DFT results

Calculations on MgIn2GeN4 in Pc with r2SCAN+rVV10 yield an atomic volume of 13.4 Å3/atom.

With DFT (r2SCAN), we obtain for MgRhSn₄ in I4/mcm an atomic volume of 22.4 Å3/atom.

Calculations on BaRhHf₇O₁₆ in P1 with r2SCAN0 yield an atomic volume of 12.6 Å3/atom.

Calculations on NbPt3 in Pmmn with DFT-PBEsol yield an atomic volume of 15.4 Å3/atom. As measured, NbPt3 (P21/m) has a volume of 15.35 Å³/atom (diffraction).

Calculations on Cu₆TiMoSe₈ in P-42m with DFT (r2SCAN) yield an atomic volume of 21.9 Å3/atom.

With DFT (r2SCAN), we obtain for Nb₃₆CuGa₁₇C₁₈ in P-6m2 an atomic volume of 14.4 Å3/atom.

Calculations on Ti₆GaSn in Amm2 (no spin) with DFT (r2SCAN) yield an atomic volume of 17.1 Å3/atom.

Calculations on CoGa₃₅N₃₆ in P3m1 with r2SCANh yield an atomic volume of 11.3 Å3/atom.

With DFT (r2SCAN), we obtain for YbY₁₅Pt₁₆P₁₆ in Fmm2 an atomic volume of 19.0 Å3/atom.

Calculations on ScZr9Al2 in P4/mmm with DFT (r2SCAN) yield an atomic volume of 21.8 Å3/atom.

Calculations on Sr₄Sn₁₁TaO₁₆ in P1 with DFT (r2SCAN) yield an atomic volume of 18.3 Å3/atom.

With DFT (r2SCAN), we obtain for BaIn₂ in Imma an atomic volume of 32.6 Å3/atom.

With DFT (r2SCAN), we obtain for MgGaAlO₄ in P4₁22 an atomic volume of 9.6 Å3/atom.

With r2SCAN+rVV10, we obtain for MnTi₃S₈ in R-3m an atomic volume of 19.5 Å3/atom.

With DFT (r2SCAN), we obtain for V₃AsN in Cmcm an atomic volume of 12.1 Å3/atom.

Calculations on Bi7AuAs8S24 in P1 with r2SCAN+rVV10 yield an atomic volume of 23.8 Å3/atom.